Computed values

According to hybrid DFT (HSE06), GaAlO₃ [No. 160] has a calculated band-gap energy of 4.91 eV. When GaAlO3 (alloy, R-3c) is measured, the band gap is 6.45 eV (film, XPS energy-loss onset).

At the hybrid DFT (HSE06) level, TcAgP₄ [No. 12] shows a calculated band-gap energy of 0.45 eV.

According to hybrid DFT (HSE06), LaBiSb2O8 [C2] has a calculated band-gap energy of 4.49 eV.

According to hybrid DFT (HSE06), TlAlTe₂ [No. 122] has a calculated band-gap energy of 2.22 eV.

At the GW (G₀W₀@r2SCAN) level, Cs₂LiSbS₄ [No. 121] shows a calculated band-gap energy of 4.28 eV.

At the DFT (r2SCAN) level, anti-K2NiF4-type Ba₄Sb₂O shows a calculated band-gap energy of 0.97 eV.

According to DFT (r2SCAN), KNa₂VO₄ [No. 121] has a calculated band-gap energy of 4.32 eV.

According to hybrid DFT (HSE06), SO₂ [No. 41] has a calculated band-gap energy of 4.10 eV.